{"compound": "1T-NbTe2", "space_group": "P-3m1, trigonal", "method": "PBE+D3(BJ)", "remark": "without LO-TO splitting", "ω_max(Γ) [cm⁻¹]": 259, "expt.": "NbTe2 (monoclinic distorted 1T, C2/m): highest zone-centre phonon = 254.1 cm⁻¹ (Raman spectroscopy)"}
{"compound": "monoclinic intermetallic CoAg2Cu", "space_group": "P2/m, monoclinic", "method": "MACE-MPA-0 (machine-learned potential)", "remark": "without LO-TO splitting", "ω_max(Γ) [cm⁻¹]": 211}
{"compound": "NbPtSi", "space_group": "F-43m", "method": "PBE", "remark": "without LO-TO splitting", "ω_max(Γ) [cm⁻¹]": 237}
{"compound": "ZrSiC2", "space_group": "P3m1", "method": "PBEsol", "remark": "without LO-TO splitting", "ω_max(Γ) [cm⁻¹]": 844}
{"compound": "tetragonal intermetallic Mn2Au", "space_group": "I4/mmm, tetragonal", "method": "PBE", "remark": "not the ground state; without LO-TO splitting", "ω_max(Γ) [cm⁻¹]": 253}
{"compound": "tetragonal sodium aluminum hydride NaAlH4", "space_group": "I4_1/a, tetragonal", "method": "PBEsol", "remark": "without LO-TO splitting", "ω_max(Γ) [cm⁻¹]": 1749, "expt.": "highest zone-centre phonon = 1762 cm⁻¹ (Raman)"}
{"compound": "tetragonal cobalt nickel silicide CoNiSi4", "space_group": "P4/mmm, tetragonal", "system": "+1% biaxial strain in the (001) plane", "method": "PET-MAD-S 1.6 (machine-learned potential)", "remark": "without LO-TO splitting", "ω_max(Γ) [cm⁻¹]": 420}
{"compound": "hexagonal tin germanide SnGe", "space_group": "P6_3mc, hexagonal", "system": "-1.2% uniaxial strain along [0001]", "method": "MACE-MPA-0 (machine-learned potential)", "remark": "without LO-TO splitting", "ω_max(Γ) [cm⁻¹]": 191}
{"compound": "orthorhombic GaTlPAs", "space_group": "Pmm2, orthorhombic", "method": "PET-OMat-S (machine-learned potential)", "remark": "without LO-TO splitting", "ω_max(Γ) [cm⁻¹]": 294}
{"compound": "ScSbSeTe2", "system": "atomically thin sheet", "method": "SevenNet-0 (machine-learned potential)", "remark": "without LO-TO splitting", "ω_max(Γ) [cm⁻¹]": 202}
{"compound": "anatase TiO2", "system": "+2.4% uniaxial strain along [001]", "method": "PET-MAD-S 1.6 (machine-learned potential)", "remark": "without LO-TO splitting", "ω_max(Γ) [cm⁻¹]": 617, "expt.": "unstrained TiO2 (anatase, I41/amd): highest zone-centre phonon = 639 cm⁻¹ (powder, Raman)"}
{"compound": "rhombohedral ZnHgSeTe", "space_group": "R3m, rhombohedral", "method": "Stillinger-Weber (force field)", "remark": "without LO-TO splitting", "ω_max(Γ) [cm⁻¹]": 306}
{"compound": "trigonal SiGe", "space_group": "P3m1, trigonal", "system": "+1.2% biaxial strain in the (0001) plane", "method": "Tersoff (force field)", "remark": "without LO-TO splitting", "ω_max(Γ) [cm⁻¹]": 490, "expt.": "Si0.5Ge0.5 (diamond-type random alloy, Fd-3m): highest zone-centre phonon = 490 cm⁻¹ (film, 300 K, Raman scattering)"}
{"compound": "orthorhombic tungsten titanium silicide WTiSi4", "space_group": "Cmme, orthorhombic", "method": "PET-OMAD-S (machine-learned potential)", "remark": "without LO-TO splitting", "ω_max(Γ) [cm⁻¹]": 385}
{"compound": "SnSi3C2Ge2", "space_group": "P3m1", "method": "revPBE+D3(BJ)", "remark": "without LO-TO splitting", "ω_max(Γ) [cm⁻¹]": 735}
{"compound": "CuS", "space_group": "P42/mmc", "system": "at 5 GPa", "method": "LDA", "remark": "without LO-TO splitting", "ω_max(Γ) [cm⁻¹]": 388, "expt.": "CuS (P63/mmc): highest zone-centre phonon = 475 cm⁻¹ (film, Raman spectroscopy)"}
{"compound": "hcp Al", "space_group": "P6_3/mmc, hexagonal", "method": "MACE-MPA-0 (machine-learned potential)", "remark": "without LO-TO splitting", "ω_max(Γ) [cm⁻¹]": 234}
{"compound": "lead selenide PbSe", "system": "atomically thin sheet, +1% biaxial strain in its plane", "method": "GFN1-xTB (tight binding)", "remark": "without LO-TO splitting", "ω_max(Γ) [cm⁻¹]": 201}
{"compound": "B1 BaSe", "method": "PET-MAD-S 1.6+D3(BJ) (machine-learned potential)", "remark": "without LO-TO splitting", "ω_max(Γ) [cm⁻¹]": 113, "expt.": "highest zone-centre phonon = 100 cm⁻¹ (infrared reflection TO mode)"}
{"compound": "α-LiAlO2", "space_group": "R-3m", "system": "-1% biaxial strain in the (0001) plane", "method": "WC", "remark": "without LO-TO splitting", "ω_max(Γ) [cm⁻¹]": 736}
{"compound": "B4 MgO", "system": "+1.12% shear strain between [1-100] and [11-20]", "method": "PET-OMAD-S (machine-learned potential)", "remark": "without LO-TO splitting", "ω_max(Γ) [cm⁻¹]": 524, "expt.": "unstrained MgO (rocksalt, Fm-3m): highest zone-centre phonon = 396.5 cm⁻¹ (single crystal, 295 K, infrared reflectance)"}
{"compound": "A-type Y2O3", "method": "PBE+D3(BJ)-ATM", "remark": "without LO-TO splitting", "ω_max(Γ) [cm⁻¹]": 495, "expt.": "Y2O3 (Ia-3): highest zone-centre phonon = 592 cm⁻¹ (powder, Raman)"}
{"compound": "cubic vanadium iron antimonide VFeSb", "space_group": "F-43m, cubic", "method": "PBE", "remark": "without LO-TO splitting", "ω_max(Γ) [cm⁻¹]": 274}
{"compound": "orthorhombic Ge7Si", "space_group": "Pmm2, orthorhombic", "system": "-1.5% biaxial strain in the (100) plane", "method": "GFN1-xTB (tight binding)", "remark": "without LO-TO splitting", "ω_max(Γ) [cm⁻¹]": 318}